TlGaBi2 in P4/mmm | SCAN | volume per atom: 28.8 Å^3/atom
cubic strontium titanate in Pm3̄m | DFT (PBE) | volume per atom: 12.3 Å^3/atom; vs experiment: volume 11.91 Å³/atom (diffraction)
crednerite MnCuO₂, +0.75% uniaxial strain along [010] | DFT (PBEsol) | volume per atom: 11.3 Å^3/atom; vs experiment: unstrained MnCuO2 (C2/m): volume 11.38 Å³/atom (diffraction)
Ti₂WV₂C₅ in R3̄m | rev-vdW-DF2 | volume per atom: 9.7 Å^3/atom